Li2NiIn (space group F-43m) by GGA-PBEsol => atomic volume 14.3 A^3/atom
Ti2ZrNi4Si4 (space group Immm) by GGA-PBEsol => atomic volume 13.0 A^3/atom
LuPb2 (space group I4/mmm) by r²SCAN+SOC => atomic volume 27.8 A^3/atom; vs experiment: volume = 30.03 Å³/atom (diffraction)
Sc2Pd12BiSb (space group I4/mmm) by MACE-MPA-0 (machine-learned potential) => atomic volume 16.7 A^3/atom
Cd3Zn3S2Te4 (space group Pm) by r²SCAN => atomic volume 28.4 A^3/atom
Cd2HgMgTe4 (space group P1) by vdW-DF3-opt1 => atomic volume 34.5 A^3/atom
Sr2BiSbO6 (space group R3) by MACE-MPA-0+D3(BJ) (machine-learned potential) => atomic volume 15.7 A^3/atom
SnGeSi8 (space group Cm) by PET-MAD-S 1.6 (machine-learned potential) => atomic volume 21.7 A^3/atom